DFT results

[DFT (PBEsol)] YSc₂InN₄ in #139 (remark: doubtful: two programs disagree under PBEsol): hole conductivity effective mass (directional harmonic mean) = 0.430 m_0
[HSE06@PBE] monoclinic WO3 in P21/c: calculated energy gap = 2.95 eV [lab value: band gap 2.75 eV]
[SevenNet-0+D3(BJ) (machine-learned potential)] In₂Ga₃N₅ in #160, ε_biax = -3.6% in the (0001) plane: cell volume per atom = 12.5 Å³/atom
[DFT (PBE)] Ga₃Al in #187: calculated energy gap = 0.00 eV
[MACE-MPA-0 (machine-learned potential)] CuOsCa₂O₆ in #225: heat of formation = -1.77 eV atom⁻¹
[CHGNet 0.3.0 (machine-learned potential)] La₂ZnTiO₆ in #148, ε_biax = -1% in the (0001) plane: strain energy Es = 1.978 meV/atom, direction-averaged in-plane stress σip (positive for tension) = -2.522 GPa
[DFT (PBE)] SnSi5C6 in C2, at 20 GPa: electron effective mass = 0.29 m_0
[r2SCAN meta-GGA] Na2CoSnO4 in C2/m, +1% biaxial strain in the (001) plane: a-axis lattice constant = 10.92 Å, unit-cell parameter b = 3.144 Å, cell parameter along the c axis = 5.431 Å, mass per unit volume = 5.203 g/cm^3, mean distance to the closest neighbouring atom = 2.159 Å, smallest first-neighbour distance of cobalt = 2.132 Å
[DFT (PBEsol)] YGaAlN₃ in #8: calculated energy gap = 2.34 eV
[LAK] cubic CsPbBr₃: hole conductivity effective mass (directional harmonic mean) = 0.216 m_0 [lab value: CsPbBr3 (Pnma): hole mass 0.24 m_e (single crystal, angle-resolved photoelectron spectroscopy)]
[optB88-vdW] Mo₆NiSe₈ in #148: calculated energy gap = 0.00 eV
[GFN1-xTB (tight binding)] wurtzite BeTe in P63mc, -3.6% biaxial strain in the (0001) plane: strain energy Es = 39.39 meV/atom, direction-averaged in-plane stress σip (positive for tension) = -8.605 GPa